formula & symmetry & case & theory & remark & result & measured \\
\hline
Li2InGaS4 & I-4 & Pb substituting for Ga, 1 in 4 & DFT (r2SCAN) & - & unit-cell edge length a 5.667 angstrom; lattice constant c 10.98 angstrom; mean distance between the dopant and its 4 nearest neighbours 2.658 angstrom; volume change per atom 3.071 % & - \\
CsCu3O2 & P-3m1 & substitutional Zn on the Cu site (Zn_Cu), 1-in-18 replacement & hybrid DFT (HSE06) & - & unit-cell edge length a 5.317 angstrom; lattice constant c 5.640 angstrom; mean distance between the dopant and its 2 nearest neighbours 1.967 angstrom; volume change per atom 1.720 % & - \\
Ca2Pt3PdAl4 & P-4m2 & - & DFT (r2SCAN) & - & unit-cell edge length a 4.303 angstrom; lattice constant c 10.11 angstrom & - \\
Hg4Zn2Se3Te3 & Pm & substitutional S on the Se site (S_Se) (site 1 of 3), 1-in-6 replacement & DFT (r2SCAN) & - & unit-cell edge length a 7.587 angstrom; b-axis length 4.367 angstrom; lattice constant c 10.76 angstrom; mean distance between the dopant and its 4 nearest neighbours 2.531 angstrom; volume change per atom -0.999 % & - \\
HfZr3Se6Te2 & P3m1 & - & r2SCAN+D3(BJ) & - & unit-cell edge length a 3.826 angstrom; lattice constant c 25.37 angstrom & - \\
Rb2KTlI4 & P2/m & - & DFT (r2SCAN) & - & unit-cell edge length a 8.862 angstrom; b-axis length 5.114 angstrom; lattice constant c 8.869 angstrom & - \\
Mg3Gd & Fm-3m & substitutional Ca on the Gd site (Ca_Gd), 1-in-8 replacement & DFT (PBEsol) & not the ground state & unit-cell edge length a 7.293 angstrom; mean distance between the dopant and its 8 nearest neighbours 3.165 angstrom; volume change per atom 0.567 % & - \\
NaAuTe & P63/mmc & - & DFT (r2SCAN) & - & unit-cell edge length a 4.662 angstrom; lattice constant c 8.465 angstrom & a = 4.567, c = 8.483 Å (diffraction) \\